Calculated properties

C2H5LiS (space group P21/c) | r2SCAN+rVV10 | volume: 10.6 Å³ per atom [experimental value: volume 11.26 Å³/atom (diffraction)]
Y2Sc4C3Bi3 (space group #15) | DFT-r2SCAN | volume: 20.1 Å³ per atom
BaB2Te2S6 (space group #2) | r2SCAN+rVV10 | volume: 26.7 Å³ per atom
Ta4Pt5Sn5 (space group #82) | DFT-r2SCAN | volume: 21.5 Å³ per atom
ScMn6GaSn5 (space group #187) | DFT-r2SCAN | volume: 18.2 Å³ per atom
Rb6SnBr8 (space group #148) | r2SCAN+rVV10 | volume: 37.9 Å³ per atom
Li2CuI4 (space group #111) | r2SCAN+rVV10 | volume: 33.2 Å³ per atom
ZrNiAl-type LaPdSn | DFT-r2SCAN | volume: 24.0 Å³ per atom